Simulation summary

According to HSE06, a neutral O-site vacancy (3-fold site) in FeLiO4P [#63] (calculated in a cell of 28 atoms) has a calculated widest DOS gap near the Fermi level E_F of 3.159 eV, a calculated gap between the highest occupied and lowest unoccupied levels of 3.159 eV, a total spin moment m_s of the cell of 16 Bohr magnetons and a highest spin moment of any atom of 3.627 Bohr magnetons.

According to optPBE-vdW, Sn-site W in O4Sn2Ti [#135] (sublattice concentration 1/8) (remark: doubtful: the moment doesn't fit the electron count, so bands are partly filled on this k-mesh) has a total spin moment m_s of the cell of 0.666 Bohr magnetons and a highest spin moment of any atom of 0.262 Bohr magnetons.

According to HSE06, Rh-site Ru in InO6RhSr3 [#167] (sublattice concentration 1/4) (remark: doubtful) has a calculated widest DOS gap near the Fermi level E_F of 2.158 eV.

At the PBEsol level, O-site Cl (site 3 of 3) in BaI2O6 [#15] (sublattice concentration 1/24) (remark: doubtful) shows a total spin moment m_s of the cell of 0.333 Bohr magnetons and a highest spin moment of any atom of 0.048 Bohr magnetons.

At the HSE06 level, the (110) surface of MgScRhZn [F-43m] (6.8 Å film) (remark: doubtful: it includes the strain energy of another functional's geometry) shows a surface formation energy of 1.26 J/m2.

According to WC+SOC, the (11-20) face of HfTe [#187] (slab thickness = 9.2 Å) has a DOS near E_F (about ±0.2 eV) of 0.612 states/eV per atom.

According to r2SCAN, the (11-20) face of Ni3Ru5 [#187] (slab thickness = 6.6 Å) has a DOS near E_F (about ±0.2 eV) of 1.555 states/eV per atom.

At the LDA level, Al2ScSi2 [#164] shows a DOS near E_F (about ±0.4 eV) of 0.345 states/eV per atom.

At the r2SCAN50 level, O-site Cl (next to 2 Ge and 1 Ti) in GeO4Ti [#26] (sublattice concentration 1/16) (remark: doubtful: a hybrid seldom loses a moment, so this one has probably kept a false state from its start) shows a calculated widest DOS gap near the Fermi level E_F of 6.079 eV, a calculated gap between the highest occupied and lowest unoccupied levels of 0.000 eV, a total spin moment m_s of the cell of 0.000 Bohr magnetons and a highest spin moment of any atom of 0.000 Bohr magnetons.

At the SCAN+rVV10 level, Al2Au2Cu3 [#12] shows a DOS near E_F (about ±0.2 eV) of 0.260 states/eV per atom.

At the rev-vdW-DF2 level, the (010) face of Bi2S2Se [#71] (slab thickness = 13.8 Å) (remark: doubtful: it includes the strain energy of another functional's geometry) shows a surface formation energy of 0.33 J/m2.

According to LDA, the (110) surface of TiTaIn2 [P4/mmm] (8.3 Å film) has a calculated band gap of 0.00 eV.

At the PBEsol level, HfO2S6TiZr2 [#5] (remark: doubtful: the cell and its end members may not have kept one structure) shows a HfZr2TiO8–HfZr2TiS8 mixing energy (C222 endmembers as reference) of 204.7 meV per atom.

According to r2SCAN+D3(BJ)-ATM, HfTaVC2 [R3m] has a mean atomic volume of 12.4 Å³ per atom.

At the r2SCAN+D3(BJ)-ATM level, Cl6RbRu [#166] shows a highest spin moment of any atom of 1.883 Bohr magnetons.

At the TM level, a neutral C-site vacancy (next to 1 C) in C2Y [#12] (24-atom supercell, Y-rich conditions) (remark: doubtful: it includes the strain energy of another functional's geometry) shows an E_f of 0.40 eV.

According to PBEsol, a neutral Al-on-Ga antisite in AlCo2GaIr2Ti2 [#115] (calculated in a cell of 32 atoms) has a mean outward displacement of first-shell atoms from the defect site of -0.013 angstrom and a largest atomic shift in the host crystal of 0.018 angstrom.

At the LDA level, Ag substituting for Ti in anatase TiO2 [I41/amd] (1 in 10) shows a total spin moment m_s of the cell of 0.999 Bohr magnetons and a highest spin moment of any atom of 0.301 Bohr magnetons.

At the PBEsol level, CsCl-type CuGd shows a mean atomic volume of 20.4 Å³ per atom. As measured, it has a volume of 21.47 Å³/atom (diffraction).

At the r2SCAN level, a (110) surface slab of FeIr4Zn (around 8 angstroms thick, outermost iron swapped out for manganese) shows a magnetic moment of 0.54 μB per atom.

According to PBEsol, As5BGa2In2 [#119] has a lowest ω_opt(Γ) (< 0 if imaginary) of 42.67 1/cm.

According to PBEsol, the neutral Au self-interstitial in AuO3Sc [#65] (calculated in a cell of 30 atoms) has a total spin moment m_s of the cell of 1 Bohr magnetons and a highest spin moment of any atom of 0.234 Bohr magnetons.

At the PET-OMat-S (machine-learned potential) level, Cl6KRb2Ti [#148] shows an elastic Debye temperature θ_D of 117.8 K.

At the vdW-DF level, the (001) surface of AuAgSn2 [P21/m] (7.0 Å film) (remark: doubtful: it includes the strain energy of another functional's geometry) shows a surface formation energy of 0.51 J/m2.

At the MS0 level, a neutral Si vacancy (site 4 of 7) in Ge3Si7C2 [Cm] (36-atom cell, from the pure elements) (remark: doubtful: it includes the strain energy of another functional's geometry) shows an E_f of 3.32 eV.

According to PBEsol, a neutral Co-site vacancy in CoRuSc6 [#139] (32-site supercell, all Δμ = 0 relative to the elemental phases) has an E_f of 0.97 eV.

According to PBEsol, a neutral Cd-on-Zn antisite (site 5 of 5) in Cd3Te8Zn5 [#160] (calculated in a cell of 48 atoms) has a calculated widest DOS gap near the Fermi level E_F of 0.757 eV and a calculated gap between the highest occupied and lowest unoccupied levels of 0.757 eV.

At the r2SCAN level, a (001) surface slab of AlPd2 (around 15 angstroms thick, outermost palladium swapped out for gold) shows a work function of 4.83 eV.

At the r2SCAN level, the (101) surface of EuRu2As2 [I4/mmm] (7.7 Å film) shows a magnetic moment of 1.45 μB per atom.

At the HSE06 level, a neutral Zr interstitial in Zr7In [Fm-3m] (32-atom cell) shows a DOS near E_F (about ±0.4 eV) of 0.983 states/eV per atom.

According to PBEsol, the (11-20) surface of YMn2Si [R3m] (5.8 Å film) (remark: doubtful) has a DOS near E_F (about ±0.2 eV) of 0.885 states/eV per atom, a spin polarization near the Fermi level of 8.12 % and a highest spin moment of any atom of 1.989 Bohr magnetons.

According to vdW-DF3-opt1, AlGa5N4P2 [#146] has a calculated widest DOS gap near the Fermi level E_F of 0.346 eV and a calculated gap between the highest occupied and lowest unoccupied levels of 0.346 eV.